{"formula": "MgCo3Zn2", "sg": "C2/m", "xc": "r²SCAN", "E_f [eV per atom]": -0.03}
{"formula": "Au2ZrTiO5", "sg": "#1", "xc": "r2SCAN+U", "mass per unit volume [g/cm³]": 8.19, "decomposition energy (negative if stable) [meV/atom]": 73}
{"formula": "Sn5Si", "sg": "#2", "xc": "r²SCAN", "mass per unit volume [g/cm³]": 5.25, "decomposition energy (negative if stable) [meV/atom]": 45, "cohesive energy [eV per atom]": 3.45, "Fermi-level density of states [per eV per atom]": 0.01}
{"formula": "Sr2RuNbO6", "sg": "#98", "xc": "SCAN", "net magnetic moment μ [μ_B/atom]": 0.10}
{"formula": "Ni2CrO5", "sg": "#141", "xc": "HSE06", "V/N [A^3/atom]": 11.6}
{"formula": "Ca4AuSb3", "sg": "#62", "xc": "r²SCAN", "net magnetic moment μ [μ_B/atom]": 0.00}
{"formula": "AgPtSe2", "sg": "#10", "xc": "r2SCAN+rVV10", "V/N [A^3/atom]": 20.2}
{"formula": "Zr3N4", "sg": "#63", "case": "treated as non-magnetic", "xc": "r²SCAN", "V/N [A^3/atom]": 12.3, "experiment": "Zr3N4 (I-43d): volume = 10.94 Å³/atom (diffraction)"}
{"formula": "Co2Ni13", "sg": "#2", "xc": "r2SCAN+DMFT at 600 K with a fixed double counting, paramagnetic", "DMFT spectral gap in the paramagnetic state [eV]": 0.0, "largest DMFT instantaneous on-site magnetic moment (z component) [Bohr magnetons]": 1.64, "maximum persistent local magnetic moment along one axis in the paramagnetic state (DMFT) [Bohr magnetons]": 0.97}
{"formula": "(110)-oriented NaCaP surface", "sg": "#129", "xc": "r²SCAN", "remark": "may be polar", "surface energy per unit area [J m-2]": 0.87}
{"formula": "Mn2IrPtAlSi", "sg": "#11", "xc": "r²SCAN", "energy gain ΔE of the spin-spiral (SS) state vs. the lowest collinear state [meV per magnetic atom]": 0.0, "spin-spiral rotation angle per unit length [° per nm]": 0, "spin-spiral turn angle between the closest neighbors that turn, measured from collinear alignment [deg]": 0.00, "fractional lowering of the spin-twist energy by competing exchange [%]": 30}
{"formula": "(100)-oriented BaNb5O8 surface", "sg": "#83", "xc": "r²SCAN", "surface energy per unit area [J m-2]": 1.07}
{"formula": "BaSrZr2O6", "sg": "Imm2", "xc": "r²SCAN", "net magnetic moment μ [μ_B/atom]": 0.00}
{"formula": "Na2RuF6", "sg": "P42/mnm", "xc": "r²SCAN", "remark": "the magnetic order is undecided", "maximum atomic magnetic moment μ_max [Bohr magnetons]": 1.17, "net magnetization [T]": 0.00, "energy gain of the FM state over the most stable alternative spin configuration [meV per magnetic atom]": 0.0}
{"formula": "K4HgP2", "sg": "#166", "xc": "HSE06 with spin-orbit coupling", "difference between the direct and fundamental band gaps (HSE06+SOC) [eV]": 0.05, "spin–orbit lowering of the HSE06 gap Eg [eV]": -0.01}
{"formula": "InTaO", "sg": "#11", "xc": "r²SCAN", "E_f [eV per atom]": -1.42}
{"formula": "ScGe3As5", "sg": "#156", "xc": "r2SCAN+rVV10", "V/N [A^3/atom]": 22.9}
{"formula": "BaNi3Se4", "sg": "Cm", "xc": "r²SCAN", "V/N [A^3/atom]": 25.0}
{"formula": "Pr2B4O8ICl", "sg": "P-1", "xc": "r2SCAN+rVV10", "decomposition energy (negative if stable) [meV/atom]": 22}
{"formula": "RuV2O5", "sg": "#14", "xc": "HSE06", "net magnetic moment μ [μ_B/atom]": 0.25}
{"formula": "Sr5MnO6", "sg": "#29", "xc": "r²SCAN", "maximum atomic magnetic moment μ_max [Bohr magnetons]": 3.62, "net magnetization [T]": 0.00, "energy gain of the FM state over the most stable alternative spin configuration [meV per magnetic atom]": -70}
{"formula": "NdZr3Ta2", "sg": "#123", "xc": "r²SCAN", "remark": "4f moments left out", "net magnetic moment μ [μ_B/atom]": 0.00}
{"formula": "Be2B6O11", "sg": "#2", "case": "compare: mixture", "xc": "RPBE against the same mixture relaxed again", "E_RPBE(compound) − E_RPBE(competing-phase mixture) [meV/atom]": 54}
{"formula": "V2O5", "sg": "#62", "xc": "HSE06", "calculated Eg^dir [eV]": 3.78, "experiment": "V2O5 (Pmmn): smallest direct gap = 2.3 eV (powder, diffuse reflectance)"}